Calculated properties

Compound & Symmetry & System & Theory & Result & lab value \\
\hline
epsilon-indium monoselenide & - & [1-100], [0001] shear strain component = +1.12% & DFT (LDA) & calculated VBM–CBM gap 0.18 eV & unstrained InSe (P-6m2): band gap = 1.31 eV (4 K, near-band-edge photoluminescence peak) \\
YPdP & F-43m & - & PET-OMAD-S+D3(BJ) (machine-learned potential) & bulk elastic modulus 119 GPa & - \\
ordered ZnS0.8Se0.2 & R3m & - & DFT-PBEsol & θD from the mean sound velocity 335.8 K & - \\
ZrTiSi & Ima2 & - & HSE03+SOC & near-Fermi-level density of states (DOS, window half-width ≈ 0.2 eV) 0.400 states/eV per atom & - \\